DFT results

Calculations on a 2D form of monoclinic Pb5S2I6 (C2/m, monoclinic) (1L) with HSE12s yield a theoretical VBM–CBM gap of 3.0 eV. As measured, bulk Pb5S2I6 (C2/m) has an optical gap of 2.0 eV (single crystal, 298 K, approximate value, reflectance).

With HISS, we obtain for a (110)-oriented tetragonal CdBa2 surface (I4/mmm, tetragonal) (11.9-Å-thick slab) an electronic density of states near the Fermi level (within about 0.2 eV) of 0.926 states/eV per atom.

With HSE06, we obtain for Ag2CuAl2 (Imm2) a theoretical VBM–CBM gap of 0.0 eV.

Calculations on substitutional Ge on the Sn site (site 1 of 3) in monoclinic Sn3Al2Zn3N8 (Pm, monoclinic) (1/6 substitution) with PET-OMAD-S (machine-learned potential) yield a substitution energy E_sub of -1.0 eV.

Calculations on the (100) surface of Ag2InGaTe4 (I-42m) (12.5 Å film) with HSE06 yield a theoretical smallest valence-to-conduction band gap at the same k-point of 1.461 eV. When AgGa0.5In0.5Te2 (alloy, I-42d) is measured, the band gap is 1.12 eV (film, 295 K, optical absorption edge).

Calculations on substitutional Cd on the Pd site (site 2 of 3) in tetragonal Pd5Zr3 (P4/mmm, tetragonal) (1/20 substitution) with HISS yield an electronic density of states near the Fermi level (within about 0.4 eV) of 0.399 states/eV per atom.

With PBEsol, we obtain for rhombohedral BiSc3C (R-3m, rhombohedral) an electronic density of states near the Fermi level (within about 0.4 eV) of 0.671 states/eV per atom.

With TASK, we obtain for substitutional Se on the Cl site in orthorhombic ReCl2Br2 (Immm, orthorhombic) (1/12 substitution) a total magnetic moment per cell of 1.001 μB and a max. atomic spin moment ms of 1.865 μB.

With PBEsol, we obtain for a (100)-oriented tetragonal FeRuLaSi2 surface (I-4m2, tetragonal) (8.2-Å-thick slab) a work function φ of 4.1 eV.

With LDA, we obtain for cubic Al16Pt7Ti6 (Fm-3m, cubic) an electronic density of states near the Fermi level (within about 0.4 eV) of 0.342 states/eV per atom.

Calculations on tetragonal NiPt8 (I4/mmm, tetragonal) with r2SCAN yield a mean atomic volume of 15 A^3/atom.

With r2SCAN+SOC, we obtain for Zr substituting for Ca in CaAg2 (Imma) (1 in 8) an electronic density of states near the Fermi level (within about 0.4 eV) of 0.517 states/eV per atom.